Cu2SrSiSe4 in I-42m, no. 121 by HISS => theoretical smallest direct gap 2.345 eV, hole mass (harmonic mean over directions) 0.551 m_e
AlGa5As4Sb2 in Pmm2, no. 25 by DFT-HSE06 => theoretical smallest direct gap 0.861 eV, hole mass (harmonic mean over directions) 0.236 m_e, shear modulus (Hill average) 42.01 GPa, Young's modulus (Hill average) 103.8 GPa, Poisson's ratio (Hill average) 0.236, Vickers hardness (empirical estimate) 6.344 GPa
N2S3O in Cc, no. 9, at a pressure of 8 GPa by DD-r2SCANH => theoretical smallest direct gap 3.364 eV
CdLiPTe4 in I-4, no. 82 by DFT-HSE06 => theoretical smallest direct gap 1.931 eV
NaCd2GaSe3S in Cm by DFT-r2SCAN => theoretical smallest direct gap 1.702 eV
BaNb2O6 in C2/m by RS-DDH => theoretical smallest direct gap 5.890 eV [expt.: BaNb2O6 (C2221): band gap = 3.77 eV (powder, diffuse reflectance)]
Cs3LaIn2S6 in Cm by DD-r2SCANH => theoretical smallest direct gap 3.673 eV
Ga2InSb3 in I-4m2, no. 119 by r2SCANh => theoretical smallest direct gap 0.525 eV
IrCsTe2 in R-3m, no. 166, uniaxial strain ∥ [0001]: +2.25% by DD-r2SCANH => theoretical smallest direct gap 1.696 eV
MgO2 in Cmcm by PBEsol+D3 => theoretical smallest direct gap 2.426 eV [expt.: MgO2 (Pa-3): optical gap = 4.41 eV (nanostructure, UV-Vis absorption)]
PtLaAsO6 in P312, no. 149 by HISS => theoretical smallest direct gap 5.463 eV, shear modulus (Hill average) 70.16 GPa, Young's modulus (Hill average) 186.3 GPa, elastic constant C11 320.9 GPa, elastic constant C12 170.8 GPa, elastic constant C13 116.9 GPa
HgMgSe2 in P-4m2, no. 115, (001)-plane biaxial strain: +3.6% by DFT-HSE06 => theoretical smallest direct gap 1.448 eV, energy relative to the unstrained cell 10.24 meV/atom, mean in-plane stress, positive in tension 1.559 GPa
MgCdSn2P2As2 in P1, +3% uniaxial strain along [100] by DFT (LDA) => theoretical smallest direct gap 0.208 eV
Ba2ZnO3 in Immm, on the lattice of Sr2ZnO3 by DFT-HSE06 => theoretical smallest direct gap 1.707 eV
ZnMg3O4 in Cmmm, no. 65, (001)-plane biaxial strain: -2% by evGW@r2SCAN => theoretical smallest direct gap 7.342 eV
Ga2AlN3 in I-4m2, at 5 GPa by B3LYP => theoretical smallest direct gap 4.395 eV [expt.: Ga2AlN3 (alloy, P63mc): band gap = 4.09 eV (film, photoluminescence peak)]
BTaO4 in F-43m by WC => theoretical smallest direct gap 5.299 eV
Ti2ZrO6 in Cm, no. 8, at a pressure of 10 GPa by DFT-r2SCAN => theoretical smallest direct gap 3.509 eV
Cu2BaGeSe4 in I222, no. 23, (001)-plane biaxial strain: -0.75% by DFT-r2SCAN => theoretical smallest direct gap 0.376 eV [expt.: unstrained Cu2BaGeSe4 (P3121): band gap = 1.88 eV (powder)]
GaCdCsCl6 in P312, no. 149 by DFT-PBEsol => theoretical smallest direct gap 3.600 eV
BiSF in P63mc by DFT-HSE06 => theoretical smallest direct gap 2.687 eV
AlIn2P2As in I-4m2, no. 119, (001)-plane biaxial strain: -0.8% by M06-SX => theoretical smallest direct gap 1.847 eV
NaICl2 in P6_3/mmc, no. 194 by DFT-HSE06 => theoretical smallest direct gap 2.588 eV
Sn3Ge3Se2Te4 in Cm, no. 8 by PBE0 (remark: doubtful: the cell's symmetry or starting geometry may have kept it from a lower structure) => theoretical smallest direct gap 1.087 eV
HgSbO2F in P2_1/m, no. 11, in the unit cell of CdSbO2F by DD-r2SCANH+SOC => theoretical smallest direct gap 2.486 eV
Ga2CuAuO4 in P-6m2, no. 187 by LDA+U => theoretical smallest direct gap 1.824 eV
RbNCO in R3m, no. 160 by PBE0 => theoretical smallest direct gap 6.615 eV
Rb2Mg2AsBi in P4mm, no. 99 by DFT (LDA) => theoretical smallest direct gap 0.658 eV
NH4At in Imm2, no. 44 by DFT-r2SCAN => theoretical smallest direct gap 3.436 eV
InO in I4/mmm, no. 139, at a pressure of 8 GPa by mBEEF => theoretical smallest direct gap 1.448 eV
SnKAs in P3m1, no. 156 by DFT (LDA) => theoretical smallest direct gap 0.483 eV
TlAsF6 in R-3, no. 148, (11-20) in-plane biaxial strain of +3%, no out-of-plane cell relaxation by GW (G₀W₀@PBEsol) => theoretical smallest direct gap 9.078 eV